GeBi2Sb2S7 in P3m1; rVV10; volume per atom: 25 Å³ per atom
Cd2ZnSSe2 in Cm, (100) in-plane biaxial strain of +1%; Stillinger-Weber (force field); volume per atom: 25 Å³ per atom
HfTi5N6 in P-6m2; PET-MAD-S 1.6 (machine-learned potential); volume per atom: 10 Å³ per atom
BiTaO4 in Cmmm; PET-MAD-S 1.6 (machine-learned potential); volume per atom: 14 Å³ per atom [measured: BiTaO4 (Pnna): volume = 13.72 Å³/atom (diffraction)]
diamond cubic Si in Fd-3m; PBE+SOC; volume per atom: 21 Å³ per atom [measured: volume = 20.02 Å³/atom (298 K, diffraction)]
CdZn3S4 in Amm2; SevenNet-l3i5 (machine-learned potential); volume per atom: 23 Å³ per atom
CoMnP in Pnma; SevenNet-l3i5 (machine-learned potential); volume per atom: 11 Å³ per atom [measured: volume = 11.68 Å³/atom (diffraction)]
Cu3Au-type HfRh3; r2SCAN+SOC; volume per atom: 15 Å³ per atom [measured: volume = 14.96 Å³/atom (diffraction)]
YInAl2N4 in Cm; PBE; volume per atom: 12 Å³ per atom
La3LiAu2O6 in C2/m; revPBE; volume per atom: 20 Å³ per atom
ordered Pd2Si0.5Ge0.5 in P-6m2, P = 6 GPa; MACE-MPA-0 (machine-learned potential); volume per atom: 14 Å³ per atom
Cs2InSbBr6 in Fm-3m, -2% biaxial strain in the (111) plane; PBE; volume per atom: 41 Å³ per atom
SrHo2Ni2P4 in C2/c; PBE; volume per atom: 20 Å³ per atom
Cd3In2GeO8 in Cm; SevenNet-0+D3(BJ) (machine-learned potential); volume per atom: 14 Å³ per atom
wurtzite InAs in P63mc; MACE-MPA-0 (machine-learned potential); volume per atom: 30 Å³ per atom [measured: InAs (F-43m): volume = 27.79 Å³/atom (diffraction)]
AgHV2O6 in R3; PBEsol; volume per atom: 10 Å³ per atom